{"compound": "Sn2C3", "space_group": "No. 160", "method": "LDA", "remark": "doubtful: it includes the strain energy of another functional's geometry", "E_f [eV per atom]": 1.34}
{"compound": "TiMo4", "space_group": "R-3m", "system": "at 4 GPa", "method": "PBEsol", "volume [Å³/atom]": 15.5}
{"compound": "MoMnCdAl9", "space_group": "No. 187", "method": "PBEsol", "magnetization M [μB per atom]": 0.09}
{"compound": "Y4InN5", "space_group": "No. 166", "method": "PBEsol", "E_f [eV per atom]": -1.45}
{"compound": "LiPb2ReO6", "space_group": "No. 225", "method": "GW (G0W0@PBE)", "calculated bandgap energy [eV]": 1.96}
{"compound": "quartz (SiO2)", "space_group": "No. 154", "system": "ε_biax = -0.8% in the (0001) plane", "method": "LDA", "volume [Å³/atom]": 11.9, "measured": "unstrained SiO2 (P3221): volume = 12.56 Å³/atom (diffraction)"}
{"compound": "L11 CoPt", "method": "LDA", "magnetization M [μB per atom]": 1.04, "measured": "CoPt (tetragonal, P4/mmm): saturation moment per atom = 1.18 μB (low temperature)"}
{"compound": "RuCoNiSi6", "space_group": "No. 44", "method": "r2SCAN", "D(E) averaged from about 0.2 eV below to about 0.2 eV above E_F [states/eV per atom]": 0.342}